Simulation summary

| Crystal | Space group | Method | Calculated band-gap energy [eV] | observed |
|---|---|---|---|---|
| KNaGa2O4 | Pc | hybrid DFT (HSE06) | 4.62 | - |
| LiCa4B3N6 | Im-3m | hybrid DFT (HSE06) | 3.37 | - |
| Ca3SiO | R-3 | hybrid DFT (HSE06) | 0.00 | Ca3SiO (Pnma): band gap 0.87 eV (powder, diffuse reflectance) |
| Li2HgSn2F12 | Cmm2 | evGW0 | 7.48 | - |
| Y3WO7 | Cmcm | r2SCAN+U | 1.49 | - |
| MgBe3O4 | Pmn21 | hybrid DFT (HSE06) | 7.75 | - |
| BaI2 | Fm-3m | hybrid DFT (HSE06) | 4.50 | - |
| Ba3Ge4Se | P63mc | DFT (r2SCAN) | 1.16 | - |